r2SCAN+D3(BJ) gives rhombohedral Al2 Se4 Zn1 (space group R-3m, No. 166) ((0001) plane strained biaxially by +3%) a directional harmonic mean hole mass ⟨1/mh*⟩⁻¹ of 0.769 m₀, a strain energy per atom of 16.66 meV per atom and a mean in-plane stress (negative in compression) of 3.705 GPa. r2SCAN meta-GGA gives alpha-SrSiO3 (space group C2/c, No. 15) a volume of 15 Å³ per atom. When it is measured, the volume is 14.87 Å³/atom (293 K, diffraction). PET-OMat-S (machine-learned potential) gives rhombohedral Cr2 Ni1 O6 Ti1 (space group R3, No. 146) a lowest zone-center optical phonon frequency (negative if imaginary) of 193.5 1/cm. DFT-LDA predicts that tetragonal Co1 Ga5 U1 (space group P4/mmm, No. 123) has an E_f of -0.3 eV atom⁻¹. r2SCAN meta-GGA predicts that Ca2Sn (space group Pnma) has a volume of 32 Å³ per atom. DD-r2SCANH gives orthorhombic B6 C1 Na1 (space group Amm2, No. 38) (remark: doubtful: the k-points may have missed a band edge, or a crossing of bands) a calculated energy gap of 2.6 eV. mBEEF gives trigonal Ag1 Co3 Cu2 (space group P3m1, No. 156) (remark: doubtful: it includes the strain energy of another functional's geometry) an E_f of 0.2 eV atom⁻¹. N12 gives tetragonal Au2 Fe1 O8 Ru1 (space group I-4, No. 82) a magnetic moment per atom of 0.1 μ_B/atom. r2SCAN meta-GGA gives trigonal Au1 Pd1 S4 V2 (space group P312, No. 149) an a-axis lattice constant of 5.486 Å, a c of 15.05 Å, a calculated density of 6.774 g/cm^3 and a mean nearest-neighbour distance of 2.317 Å. DFT (PBEsol) predicts that TaCrFe4 (space group P-3m1) (on the lattice of TaMoFe4) (remark: doubtful) has a magnetic moment per atom of 0.5 μ_B/atom. HLE17 predicts that trigonal ordered Sn0.2Si0.8C (space group P3m1, No. 156) has a directional harmonic mean hole mass ⟨1/mh*⟩⁻¹ of 0.613 m₀. r2SCAN meta-GGA predicts that monoclinic ordered H3In0.5Ga0.5NF3 (space group Cm, No. 8) ((001) plane strained biaxially by -2%) has a calculated energy gap of 5.6 eV. r2SCAN meta-GGA gives trigonal ordered MoReS1.5Te2.5 (space group P3m1, No. 156) a magnetic moment per atom of 0.1 μ_B/atom. HSE06 hybrid DFT gives Ge4Si5C3 (space group Pm) (at 8 GPa) a calculated energy gap of 0.0 eV. r2SCAN+rVV10 predicts that monoclinic Pd1 Ta1 Te4 (space group Cm, No. 8) ((100) plane strained biaxially by -1%) has an a-axis lattice constant of 14.21 Å, a lattice parameter b of 3.780 Å, a c of 6.423 Å, a calculated density of 8.336 g/cm^3, a mean nearest-neighbour distance of 2.706 Å and a shortest Pd nearest-neighbour distance of 2.718 Å. DFT (PBEsol) predicts that orthorhombic Al3 As2 B4 P5 (space group Imm2, No. 44) has an E_f of -0.2 eV atom⁻¹.